Computed values

When a neutral K monovacancy (VK) in K₂PtH₆ (potassium hexahydridoplatinate) (Fm3̄m, #225) (36-atom supercell) is calculated with PBE, the net spin moment of the cell is 1 μB and the largest spin moment on one atom is 0.019 μB.

We ran PBE on the (112̄0) surface plane of TiAs (titanium arsenide) (P6₃/mmc, #194) (slab thickness = 7.3 Å) and found that its mean distance to the nearest neighbour is 2.500 Å, its distance between the film's outermost nuclei is 6.055 Å and its shortest distance between two atoms is 2.453 Å.

We ran RPBE on a P-on-Se substitution (PSe) in a sheet of Pt1 S4 Se2 Sn2 (1 in every 6 substituted) and found that its net spin moment of the cell is 1 μB and its largest spin moment on one atom is 0.503 μB.

We ran PBEsol on the (100) surface plane of Hg2 Mg1 (I4/mmm, #139) (slab thickness = 7.8 Å) (remark: doubtful: it includes the strain energy of another functional's geometry) and found that its surface energy is 0.66 J/m2.

We ran PET-OMat-S (machine-learned potential) on an ultrathin sheet of Cr1 Se1 Te1 (P3m1, #156) (number of layers: 1) (remark: doubtful: it includes the strain energy of another functional's geometry) and found that its energy of formation is -0.33 eV/atom.

We ran PET-MAD-S 1.6+D3(BJ) (machine-learned potential) on Pt1 S4 Sn1 (C2/m, #12) and found that its energy of formation is -0.57 eV/atom.

When a neutral O interstitial in SrMg2 (P63/mmc) (36-atom cell, Mg-rich) is calculated with r2SCAN, the defect formation energy is -4.87 eV.

When an Au-on-Ag substitution (AuAg) (3-fold site) in Ag5 O6 Pb2 (P3̄1m, #162) (1 in every 10 substituted) is calculated with PET-OMAD-S (machine-learned potential), the substitution energy is 0.89 eV.

We ran AM05 on Hf1 Ir2 Si4 Ti1 (Pm, #6) (+2% biaxial strain in the (001) plane, indexed on the ordered cell) and found that its density of states within about 0.4 eV of the Fermi level is 0.529 states/eV per atom.

We ran HSE06 on β-quartz germania and found that its computed band gap is 5.19 eV. In the lab, GeO2 (amorphous) shows an optical gap of 5.6 eV (absorption edge, fused glass).

We ran revPBE on the (010) surface plane of Ge2 Mo1 Si2 W1 (Amm2, #38) (slab thickness = 4.6 Å) and found that its work function is 4.34 eV.

We ran PBE on Pt2AgCu4Al3 (Cm) and found that its energy of formation is -0.34 eV/atom.

When Mg substituting for Al (site 1 of 4) in GaAl2N3 (P3m1) (25% Mg) is calculated with PBE, the lattice constant a is 3.175 Å, the lattice constant c is 15.72 Å, the mean distance from the doped site to its 4 nearest neighbours is 2.065 Å and the change in volume per atom is 3.903 %.

We ran WC on the (001) surface plane of rutile vanadium dioxide (slab thickness = 7.0 Å) and found that its net moment is 0.20 μB/atom.

We ran PBE0@PBE on In substituting for Al in CdAl2S4 (I41/amd) (1 in 8) and found that its computed widest gap near the Fermi level is 3.798 eV and its computed gap between filled and empty levels is 3.798 eV. When undoped CdAl2S4 (I-4) is measured, the band gap is 3.94 eV (single crystal, 85 K, transmittance and reflectance).

We ran LDA on the (110) surface plane of Ag2 Mg1 (C2/m, #12) (slab thickness = 11.9 Å) (remark: doubtful) and found that its density of states within about 0.2 eV of the Fermi level is 0.381 states/eV per atom.

We ran HSE06 on the (001) surface plane of B1 rubidium chloride (slab thickness = 13.1 Å) and found that its computed smallest direct gap is 5.992 eV. Measurements on bulk RbCl (rocksalt, Fm-3m) find a band gap of 8.2 eV (80 K, direct, Γ15(3/2)-Γ1 interband threshold, optical absorption).

When the (100) surface plane of Co1 Fe1 Ni1 (I4mm, #107) (slab thickness = 4.9 Å) is calculated with r2SCAN, the net moment is 1.84 μB/atom.

When a Ta-on-Zr substitution (TaZr) in Al1 C1 W1 Zr1 (P6̄m2, #187) (1 in every 8 substituted) is calculated with r2SCAN, the density of states within about 0.4 eV of the Fermi level is 0.468 states/eV per atom.

We ran HSE06 on the (0001) surface of α-quartz SiO2 (P3221) (7.3 Å film) and found that its ionization energy is 9.68 eV. In experiments on SiO2 (amorphous), the ionisation energy is 9.4 eV.

We ran LDA on the (101) surface plane of Co₂B (dicobalt boride) (I4/mcm, #140) (slab thickness = 8.1 Å) and found that its density of states within about 0.2 eV of the Fermi level is 1.276 states/eV per atom, its spin polarisation near the Fermi level is -58.39 % and its largest spin moment on one atom is 1.159 μB.

We ran PET-OMAD-S (machine-learned potential) on Pb1 Se2 Sn1 (P4/mmm, #123) and found that its highest zone-centre vibration of the computed cell is 93.94 cm⁻¹.

When a neutral Hf monovacancy (VHf) in anatase hafnia (I4₁/amd, #141) (30-atom simulation cell, O-rich chemical potentials) is calculated with PBEsol (remark: doubtful: it includes the strain energy of another functional's geometry), the defect formation energy is 7.49 eV.

We ran mBJ on a Mn-on-Fe substitution (MnFe) in epsilon-iron monosilicide (P2₁3, #198) (6.25% Mn-doped) (remark: doubtful: the moment doesn't fit the electron count, so bands are partly filled on this k-mesh) and found that its net spin moment of the cell is 15.71 μB and its largest spin moment on one atom is 2.240 μB.